{"compound": "Gd2ReO5", "space_group": "P4/n", "method": "HSE06", "theoretical E_g^dir [eV]": 2.05, "theoretical band gap with SOC [eV]": 1.93}
{"compound": "monoclinic lithium indium tungstate", "space_group": "#15", "method": "HSE06", "theoretical E_g^dir [eV]": 4.73, "theoretical band gap with SOC [eV]": 4.61, "theoretical lowest direct bandgap including spin-orbit interaction [eV]": 4.73}
{"compound": "triclinic C3H7N5O6", "space_group": "#2", "method": "HSE06", "theoretical E_g^dir [eV]": 4.46, "theoretical band gap with SOC [eV]": 4.42}
{"compound": "orthorhombic K2VF5", "space_group": "#71", "method": "HSE06", "theoretical E_g^dir [eV]": 3.74}
{"compound": "triclinic C14H12Cl2N2O", "space_group": "#2", "method": "HSE06", "theoretical E_g^dir [eV]": 3.17, "theoretical band gap with SOC [eV]": 3.14}
{"compound": "Ba4Bi3F17", "space_group": "P1", "method": "HSE06", "theoretical E_g^dir [eV]": 6.47, "theoretical band gap with SOC [eV]": 5.44, "theoretical lowest direct bandgap including spin-orbit interaction [eV]": 5.46}
{"compound": "monoclinic TcICl3", "space_group": "#9", "method": "HSE06", "theoretical E_g^dir [eV]": 1.93}
{"compound": "orthorhombic Pa2H2Te3", "space_group": "#71", "method": "HSE06", "theoretical E_g^dir [eV]": 0.50}
{"compound": "rhombohedral Sr3W2O9", "space_group": "#167", "method": "HSE06", "theoretical E_g^dir [eV]": 5.02, "theoretical band gap with SOC [eV]": 4.90, "theoretical lowest direct bandgap including spin-orbit interaction [eV]": 4.97}
{"compound": "Ba2LaBiO6", "space_group": "R-3", "method": "HSE06", "theoretical E_g^dir [eV]": 3.82, "theoretical band gap with SOC [eV]": 3.59, "theoretical lowest direct bandgap including spin-orbit interaction [eV]": 3.86, "observed": "Ba2LaBiO6 (C2/m): band gap 1.6 eV (optical absorption); Ba2LaBiO6 (monoclinic double perovskite, C2/m): optical gap 1.77 eV (powder, diffuse reflectance)"}
{"compound": "tetragonal BaCu2GeS4", "space_group": "#121", "method": "HSE06", "theoretical E_g^dir [eV]": 1.94, "theoretical band gap with SOC [eV]": 1.94, "observed": "BaCu2GeS4 (P3121): band gap 2.47 eV (powder), band gap 2.49 eV (UV-vis diffuse reflectance)"}
{"compound": "gasparite-(Ce) (cerium arsenate)", "method": "HSE06", "theoretical E_g^dir [eV]": 4.21}
{"compound": "NiV4S8", "space_group": "P-1", "method": "HSE06", "theoretical E_g^dir [eV]": 0.92}
{"compound": "orthorhombic RbAu2SbSe4", "space_group": "#23", "method": "HSE06", "theoretical E_g^dir [eV]": 1.27, "theoretical band gap with SOC [eV]": 1.24, "theoretical lowest direct bandgap including spin-orbit interaction [eV]": 1.24}
{"compound": "orthorhombic NaNpO4", "space_group": "#65", "method": "HSE06", "theoretical E_g^dir [eV]": 2.79, "theoretical band gap with SOC [eV]": 2.46, "theoretical lowest direct bandgap including spin-orbit interaction [eV]": 2.53}
{"compound": "Rb2LiAsO4", "space_group": "Cmc21", "method": "HSE06", "theoretical E_g^dir [eV]": 5.71, "theoretical band gap with SOC [eV]": 5.67}
{"compound": "orthorhombic KBeScSe3", "space_group": "#63", "method": "HSE06", "theoretical E_g^dir [eV]": 2.61, "theoretical band gap with SOC [eV]": 2.44}
{"compound": "Ac3Cu2GaO9", "space_group": "P-3m1", "method": "r2SCAN", "theoretical E_g^dir [eV]": 0.41, "theoretical band gap with SOC [eV]": 0.31}
{"compound": "triclinic C6H18N16O6", "space_group": "#2", "method": "HSE06", "theoretical E_g^dir [eV]": 2.90, "theoretical band gap with SOC [eV]": 2.86}
{"compound": "monoclinic ZrTiSe4", "space_group": "#12", "method": "r²SCAN+rVV10", "theoretical E_g^dir [eV]": 0.06}
{"compound": "ThTa2O7", "space_group": "C2/m", "method": "GW (G₀W₀@r²SCAN)", "theoretical E_g^dir [eV]": 4.59, "Z(VBM)": 0.77, "Z factor at the conduction band edge": 0.81, "theoretical band gap with SOC [eV]": 4.57, "theoretical lowest direct bandgap including spin-orbit interaction [eV]": 4.57}
{"compound": "monoclinic Tb5As2O10Cl", "space_group": "#12", "method": "HSE06", "remark": "4f levels left out", "theoretical E_g^dir [eV]": 4.53}
{"compound": "monoclinic Cu2CdGeTe3S", "space_group": "#8", "method": "HSE06", "theoretical E_g^dir [eV]": 0.82, "theoretical band gap with SOC [eV]": 0.63, "theoretical lowest direct bandgap including spin-orbit interaction [eV]": 0.71}
{"compound": "monoclinic Na2ScMoO4", "space_group": "#10", "method": "HSE06", "theoretical E_g^dir [eV]": 3.36}